* Ta4MoRuC2N4 [Cm], +1% biaxial strain in the (001) plane: HSE06 hybrid DFT theoretical VBM–CBM gap 0.00 eV
* FeCo2Ga [Fm-3m], +0.8% biaxial strain in the (001) plane: mBEEF atomic volume 11.4 Å^3/atom [expt.: unstrained FeCo2Ga (Fm-3m): volume 11.80 Å³/atom (diffraction)]
* CrFeV$_2$ [Fm-3m, #225]: r2SCAN meta-GGA (remark: doubtful: a missing or small moment may come from starting with too little spin, or none) N(E) within ~0.2 eV of E$_F$ 0.344 states/eV per atom, mean Fermi velocity ⟨v$_F$⟩ 3.314 10⁵ m/s, G$_H$ 120.4 GPa, modulus of elasticity (Hill average) 311.3 GPa, single-crystal elastic constant C11 507.1 GPa, single-crystal elastic constant C12 121.3 GPa
* Ir$_2$MgSn$_2$ [Pmmn, #59]: DFT (PBEsol) formation energy per atom -0.33 eV atom⁻¹
* Au$_4$Sn [I4/m, #87]: BEEF-vdW N(E) within ~0.2 eV of E$_F$ 0.370 states/eV per atom
* F$_6$NbPb [Fm-3m, #225]: PET-MAD-S 1.6 (machine-learned potential) bulk modulus 53 GPa
* AgAsNi [F-43m, #216]: mBEEF formation energy per atom 0.04 eV atom⁻¹
* In$_3$Se [Imm2, #44]: DFT (PBEsol) (remark: doubtful: it relaxed to a cell whose proportions differ from the given one's by over 8%) atomic volume 26.0 Å^3/atom
* ordered Ta$_{0.5}$Nb$_{0.5}$ [P4/mmm, #123]: PET-OMat-S (machine-learned potential) energy relative to the Fd-3m ordering -0.496 meV atom⁻¹
* Ag$_3$Pt$_5$ [Amm2, #38]: DFT (PBEsol) formation energy per atom -0.01 eV atom⁻¹
* CdCu$_4$S$_6$Sn [P2/m, #10]: MS-PBEl N(E) within ~0.4 eV of E$_F$ 0.413 states/eV per atom
* Co2AgS4 [Fd-3m], at 2.5 GPa: DFT (PBEsol) N(E) within ~0.4 eV of E$_F$ 0.500 states/eV per atom
* Li2MgSiS4 [I-4], +2% biaxial strain in the (001) plane: r2SCAN meta-GGA strain energy 1.975 meV atom⁻¹, average in-plane normal stress (+ tensile, − compressive) 0.781 GPa
* I$_6$NaTa [C2/m, #12], (010)-plane biaxial strain: +2%: rev-vdW-DF2 atomic volume 39.7 Å^3/atom
* AlMg$_2$NaTe$_4$ [I-42m, #121]: r2SCAN meta-GGA atomic volume 33.9 Å^3/atom
* Cu$_3$Pt [Pmm2, #25]: WC (remark: doubtful) mean Fermi velocity ⟨v$_F$⟩ 6.297 10⁵ m/s